Formula; Space group; experiment; Theory; Remark; Calculated band gap [eV]
Zn16Ti16O47S; P1, #1; -; r²SCANh; -; 3.38
Cs12Pb11GeBr24Cl12; Cm, #8; -; HSEsol; -; 3.59
BiCd24Be7Se32; P-43m; -; hybrid DFT (HSE06); -; 0.00
In3AlSb4; P-43m, #215; -; DD-r²SCANH with spin-orbit coupling; -; 0.68
Ca5ZnO6; C2/m; -; hybrid DFT (HSE06); -; 5.16
TlPdF6; P-1, #2; -; hybrid DFT (HSE06); -; 2.36
Ga4SnSb2Se; I-42m; -; hybrid DFT (HSE06); -; 0.67
Y7Al24NbO48; P1, #1; -; hybrid DFT (HSE06); -; 2.81
Bi2AsS2; C2/m, #12; -; hybrid DFT (HSE06); -; 0.70
Li2CdSiTe4; I-42m, #121; -; HSE06+D3; -; 2.19
Tl2PbZrSe4; C2/c; -; HSE06 with spin-orbit coupling; -; 0.81
Sr3V2O8; R-3m; band gap 3.45 eV (powder, 295 K, UV-visible diffuse reflectance); DD-RSH-CAM with spin-orbit coupling; -; 7.15
(SeClF5)(SeF6)11; P1; -; hybrid DFT (HSE06); -; 4.28
MgTeO4; P21/c, #14; -; HSEsol; -; 3.55
Ca2Zn2P3; C2/m; -; DD-RSH-CAM with spin-orbit coupling; -; 0.99
BaCuP; P63/mmc, #194; -; hybrid DFT (HSE06); -; 0.26
K2ZnSe2; Ibam, #72; band gap 3.4 eV (powder, diffuse reflectance); G0W0 with spin-orbit coupling; -; 3.91
RbDy2Ag3Te5; Cmcm; -; DFT (r2SCAN); 4f levels left out; 1.32
Ag2BeSiS4; I-4; -; hybrid DFT (HSE06); -; 3.39
Sr3Si2As4; C2/c, #15; -; G0W0 with spin-orbit coupling; -; 1.87
YAu2; I4/mmm; -; DFT (r2SCAN); -; 0.00
CsBiZnTe3; Cmcm, #63; -; r²SCAN+rVV10; -; 0.64
YGe3; Pm-3m, #221; -; DFT (r2SCAN); -; 0.00
spinel zinc indate; -; -; r²SCAN+rVV10; -; 1.92
Zr3InN; Cmcm, #63; -; r²SCAN+rVV10; -; 0.00
AuInTe2; I-42m, #121; -; r²SCAN+rVV10; -; 1.37
Ca2Zr3O8; C2/m, #12; -; DD-r²SCANH with spin-orbit coupling; -; 6.69
Mg8Hg8Zn15SnSe32; P-4, #81; -; HSEsol; -; 0.89
Th3Ni3Sb4; I-43d, #220; -; HSE06+D3; -; 0.98
pyrite-type ZnSe2; Pa-3; -; G0W0 with spin-orbit coupling; -; 1.72
Cd2ZnSe2S; Cmc21, #36; -; hybrid DFT (HSE06); -; 1.98
Sc2TiO5; Cmc21; -; hybrid DFT (HSE06); -; 5.05